Calculated properties

monoclinic CsSbS$_{2}$ (No. 14), r2SCAN+rVV10 optimized structure by DD-RSH-CAM with spin-orbit coupling -> calculated minimum direct band gap 3.37 eV
scacchite (MnCl$_{2}$) by r2SCAN+rVV10 -> formation energy per atom -1.7 eV atom⁻¹; vs experiment: formation enthalpy -481.3 kJ/mol (scacchite, 298.15 K)
PbCl2-type ThS$_{2}$ by DFT-PBE -> V/N 23 Å3/atom; vs experiment: volume 22.29 Å³/atom (diffraction)
hexagonal K$_{2}$ReH$_{9}$ (No. 189) by rVV10 -> formation energy per atom -0.3 eV atom⁻¹
rutile FeF$_{2}$ by r2SCAN+U, Reuss's bound at 300 K -> compression modulus 105 GPa; vs experiment: bulk modulus 101 GPa (rutile, ultrasonic)
NbFeSb (F-43m) by vdW-DF2 -> Nb spin magnetic moment m$_{s}$ 0.00 μ_B, Fe spin magnetic moment m$_{s}$ 0.00 μ_B
EuB6 (Pm-3m) by AM05 -> V/N 10 Å3/atom; vs experiment: volume 10.51 Å³/atom (diffraction)
orthorhombic Ta$_{3}$N$_{5}$ by vdW-DF-cx -> V/N 13 Å3/atom; vs experiment: volume 12.82 Å³/atom (diffraction)
double perovskite Ba$_{2}$NiWO$_{6}$ by vdW-DF2 (remark: in its own antiferromagnetic order) -> magnetic moment 0.0 μB per atom
PbCu2O2 (C2/c) by RPBE -> formation energy per atom -0.6 eV atom⁻¹
rhombohedral Tl$_{3}$AsSe$_{3}$ (No. 160) by r2SCANh -> elastic modulus C$_{33}$ 24.2 GPa, elastic modulus C$_{44}$ 6.3 GPa, elastic modulus C$_{66}$ 5.8 GPa; vs experiment: C33 37.2 GPa (acoustic velocity), C44 8.15 GPa (acoustic velocity)
cubic ZrO$_{2}$ by r2SCAN+D4 -> unit-cell parameter a 5.080 angstrom; vs experiment: a = 5.07 Å (fluorite)
SrSn2Se4 (Fdd2) by HSE06, corrected for spin-orbit coupling (remark: it relaxed far from the starting structure) -> formation energy per atom -0.9 eV atom⁻¹
hexagonal Eu$_{9}$MgB$_{20}$O$_{41}$S$_{2}$ (No. 176) by r2SCANh -> V/N 10 Å3/atom
rock-salt NaF by rev-vdW-DF2 -> polycrystalline shear modulus G 32.7 GPa, isotropic modulus of elasticity E 80.1 GPa, isotropic Poisson's ratio 0.223, elastic modulus C$_{11}$ 104 GPa, elastic modulus C$_{12}$ 20.1 GPa, elastic modulus C$_{13}$ 20.1 GPa; vs experiment: shear modulus 30.7 GPa, Young's modulus 77 GPa (polycrystal, 298 K), Poisson's ratio 0.24, C11 97 GPa, C12 23.8 GPa
orthorhombic BaNiF$_{4}$ (No. 36), r2SCAN+D3 geometry by hybrid DFT (HSE06) (remark: on the structure from r²SCAN+D3) -> ion-clamped dielectric constant 2.41
orthorhombic CsTmCdTe$_{3}$ (No. 63), r2SCAN+rVV10 optimized structure by PBEsol with ACBN0's U's (remark: 4f levels left out) -> calculated band gap 2.2 eV; vs experiment: band gap 2.01 eV (orthorhombic)
rock-salt LiBr by DFT-PBEsol -> unit-cell parameter a 5.410 angstrom; vs experiment: a = 5.5 Å (rock-salt, powder X-ray diffraction)
β-MnS by MS2 -> TO phonon frequency at Γ 294 cm⁻¹
monoclinic TlGaSe2 (C2/c) by vdW-DF2 -> V/N 32 Å3/atom; vs experiment: volume 28.00 Å³/atom (diffraction)
o-SiP by MS2 -> formation energy per atom -0.2 eV atom⁻¹; vs experiment: formation enthalpy -15 kcal/mol, or -0.325 eV/atom
red bronze KMo$_{3}$O$_{9}$ (No. 12) by HSE06+D3 -> magnetic moment 0.0 μB per atom
monoclinic Cu2GeS3 (Cc) by PBE0 -> calculated band gap 2.0 eV; vs experiment: band gap 1.59 eV (exciton photoluminescence)
tetragonal Tl$_{4}$PbTe$_{3}$ (No. 140), r2SCAN+rVV10 optimized structure by r2SCAN+rVV10 with independent particles and HSE06's gap, where absorption reaches 1 per μm -> calculated opt. band gap 1.13 eV; vs experiment: band gap 0.19 eV (tetragonal, single crystal, ellipsometry / UV-vis diffuse reflectance)